DFT results

scheelite-type potassium tetraoxoruthenate(VII), +3% biaxial strain in the (110) plane | PBEsol | maximum local spin moment: 0.358 Bohr magnetons | mean in-plane stress σ<sub>∥</sub> (positive = tensile): 1.069 GPa; vs measured: unstrained KRuO4 (I41/a): ordered moment 0.57 μB (for Ru, 3.5 K, neutron powder diffraction)